Calculated properties

Crystal  Space group  Case  Theory  Remark  Result  experiment
Si2CGe(11-20)  #160  8.4 Å thick film  DFT (PBEsol)  -  density of states N(E) averaged over approximately E_F ± 0.2 eV 0.293 states/eV per atom  -
alpha-LiAlO2  R-3m  (11-20) surface, 9.8 Å film  DFT (PBEsol)  -  electron affinity 2.28 eV  -
PbCdSe2  #166  -  DFT (PBEsol)  doubtful: the gap is so narrow that the bands may be inverted  electron effective mass 0.19 mₑ  -
cubic CsCdCl3  -  -  DFT (PBE)  -  atomic volume 30.2 Å3/atom  volume = 28.12 Å³/atom (diffraction)
InGaAl2P4  #156  neutral interstitial Li atom (Li_{i}), supercell size: 32 atoms  DFT (PBEsol)  doubtful  net spin magnetization integrated over the cell 0.473 μB; largest local magnetic moment (spin contribution) 0.014 μB  -
Mg2CdZnO4  #123  neutral interstitial F atom (F_{i}), 32-atom supercell, referenced to the pure elements  DFT (PBEsol)  -  formation energy E_f -0.23 eV  -
Ru(10-10)  -  7.0 Å thick film  MACE-MPA-0 (machine-learned potential)  -  surface formation energy 2.86 J/m2  -
ScPb2NbO6  #38  neutral O vacancy defect (VO) (next to 2 Sc), 30-atom supercell, referenced to the pure elements  optB88-vdW  doubtful: it includes the strain energy of another functional's geometry  formation energy E_f 5.22 eV  -